Task: estimate the PBE+D3 result for MgGa2N2 in R-3m.
Answer: computed smallest direct gap 1.494 eV

Task: estimate the AM05 result for GeMgO4Zn in Imma (-2% [100] uniaxial strain).
Answer: computed smallest direct gap 2.031 eV

In experiments on O3PbSn (Fd-3m), the band gap is 2.8 eV (powder, UV-vis diffuse reflectance).
Q: What does DFT-HSE06 give for O3PbSn in P4mm?
A: The computed smallest direct gap is 3.951 eV.

Task: estimate the PBE0 result for La4MgOS6 in P63mc (+1% uniaxial strain along [0001]).
Answer: computed smallest direct gap 4.671 eV

Q: What does B3LYP give for ZnSnO2 in P4mm (at 2 GPa)?
A: The computed smallest direct gap is 2.925 eV.

In experiments on AlP (cubic, F-43m), the smallest direct gap is 3.6 eV (4.2 K, at Γ point).
Q: What does DFT-HSE06 give for wurtzite AlP in P63mc?
A: The computed smallest direct gap is 3.233 eV.

Q: What does DFT-r2SCAN give for ordered Si0.125Ge0.875 in Amm2 (+1% [010] uniaxial strain)?
A: The computed smallest direct gap is 0.482 eV.

Measurements on As2Se3 (phase not stated) find a smallest direct gap of 2.2 eV (single crystal, optical absorption and photoconduction).
Task: estimate the PBE+D3(BJ) result for As2Se3 in C2/m.
Answer: computed smallest direct gap 0.634 eV